DFT results

According to r2SCAN meta-GGA, Ba2SbAs3P2 (P1) has a directionally averaged hole effective mass (harmonic mean) of 0.455 m_0 and an energy relative to the composition-weighted average of BaAs₂P and BaSb₂P in their C2/m forms of 10.83 meV/atom.
According to vdW-DF2, the (112̄0) facet of Ni₂PdCo₃ (No. 187) (3.8 Å thick) has an average DOS within approximately ±0.2 eV of the Fermi level of 1.652 states/eV per atom, a degree of spin polarisation around EF of -74.84 % and a largest atomic spin magnetic moment of 1.930 μB.
According to MS2, Ta₂PTe₇I₂ (No. 1) (small pair separation) (remark: doubtful: it includes the strain energy of another functional's geometry) has an E(pair) − E(isolated defects) of -0.622 eV.
According to r2SCAN meta-GGA, a Mn_Mg⁰ center (next to 12 Mg) in GaMnMg₁₄ (No. 187) (48-atom supercell) has an average DOS within approximately ±0.4 eV of the Fermi level of 0.403 states/eV per atom, a degree of spin polarisation around EF of -21.76 %, a net μ_spin per cell of 16.16 μB and a largest atomic spin magnetic moment of 4.392 μB.
According to HSE06 hybrid DFT, a K_La center (next to 2 As, 1 Sb and 3 Te) in La₆Sb₂AsTe₃ (No. 2) (site fraction 1/18) has an average DOS within approximately ±0.4 eV of the Fermi level of 0.315 states/eV per atom.
According to r2SCAN meta-GGA, a Si_As center (site 2 of 5) in Al₄Ga₂As₅Sb (No. 8) (site fraction 1/15) has a computed largest spacing between adjacent energy levels near the Fermi level of 1.181 eV and a computed E_LUMO − E_HOMO of 0.000 eV.
At the PET-OMat-S (machine-learned potential) level, the (11-20) surface of Mg4IrPtSi2 (P-6m2) (6.3 Å film) shows an E_surf of 1.13 J/m².
At the DFT (PBEsol) level, Ir₈Fe (No. 139) shows a bulk modulus of 355 GPa.
At the HSE06 hybrid DFT level, a V_C⁰ center (next to 6 Ti) in Ti₃Ta₂C₅ (No. 166) (40-atom supercell) shows an average DOS within approximately ±0.4 eV of the Fermi level of 0.216 states/eV per atom.
According to GAM, TiRbSe₂ (No. 15) (remark: doubtful: it includes the strain energy of another functional's geometry) has a formation energy per atom of -0.94 eV atom⁻¹.
According to HSE06@PBE, ε-InSe (P-6m2) has a computed direct band gap of 1.023 eV. In the lab, InSe (P-6m2) shows a band gap of 1.31 eV (4 K, near-band-edge photoluminescence peak).
At the r2SCAN meta-GGA level, the (100) facet of Ga₄NPAs₂ (No. 121) (10.6 Å thick) shows a computed direct band gap of 0.553 eV.
According to r2SCAN meta-GGA, a Sb_Hg center in HgLiCsTe₂ (No. 119) (site fraction 1/5) has a net μ_spin per cell of 1 μB and a largest atomic spin magnetic moment of 0.256 μB.
According to HSE12s, hafnium diantimonide (HfSb₂) (No. 140) has an average DOS within approximately ±0.4 eV of the Fermi level of 0.237 states/eV per atom.
According to r2SCAN meta-GGA, the (10-11) surface of Co5Te6 (R-3) (16.2 Å film) has an electron work function of 4.65 eV.
At the r2SCAN-L level, the (100) surface of Hf2Ni2GaBi (I-42d) (8.5 Å film) (remark: doubtful: it includes the strain energy of another functional's geometry) shows an E_surf of 1.71 J/m².